Simulation summary

crystal, space group, case, functional, remark, result, experiment
tetragonal Ta3Nb4, I4/mmm, -1.5% isotropic strain within the (110) plane, PET-OMat-S (machine-learned potential), -, atomic volume 18.2 Å^3/atom, -
orthorhombic PbSn3TeSe3, Amm2, -, MACE-MPA-0 (machine-learned potential), -, "isotropic shear modulus μ (Hill approximation) 10.16 GPa; isotropic Young's modulus in the Voigt–Reuss–Hill (VRH) scheme 27.72 GPa; Hill-averaged Poisson ratio 0.364; speed of sound (longitudinal, polycrystalline) 2.724 km s⁻¹; transverse acoustic velocity vT in polycrystalline form 1.260 km s⁻¹; elastic Debye temperature θD 135.9 K", -
PdAuNiSn, P3m1, on the lattice of InAuNiSn, r2SCAN meta-GGA, -, "DOS within ~0.2 eV of EF 0.464 states/eV per atom; average electron speed at the Fermi level 5.027 10⁵ m/s; unscreened plasma energy averaged over polarisation directions 4.702 eV; ab-plane unscreened plasma frequency 4.847 eV; c-axis Drude plasma frequency 4.398 eV; bulk resistivity × MFP, directional mean 14.04 10⁻¹⁶ Ω m²", -
A15 Nb3Ir, -, -, DFT-LDA, -, DOS within ~0.4 eV of EF 0.769 states/eV per atom, -
CuAl2-type AgIn2, -, -2% isotropic strain within the (001) plane, LDA (VWN), -, DOS within ~0.2 eV of EF 0.385 states/eV per atom, -
triclinic NbS2IBr, P-1, -, DFT-LDA, -, calculated smallest valence-to-conduction band gap at the same k-point 1.311 eV, -
tetragonal MgZnS2, I-42d, uniaxial [110] strain of +2%, PET-OMat-S (machine-learned potential), -, atomic volume 21.8 Å^3/atom, -
tetragonal Cd4SnTe5, I4/mmm, -, rev-vdW-DF2, without LO-TO splitting, maximum zone-center phonon frequency (no LO-TO splitting) 119 1/cm, -
tetragonal Mg4As2O, I4/mmm, -, DFT-LDA, -, conduction-band effective mass 0.27 m₀, -
trigonal RuCoNiAl3, P3m1, -, BLYP, -, ΔHf -0.66 eV atom⁻¹, -
tetragonal ZnSe, P42/mnm, -, r2SCAN meta-GGA, -, atomic volume 23.9 Å^3/atom, ZnSe (F-43m): volume 22.76 Å³/atom (diffraction)
orthorhombic CrAlSe3, Cmc21, -, PBEsol0, -, magnetic moment 0.60 μB per atom, -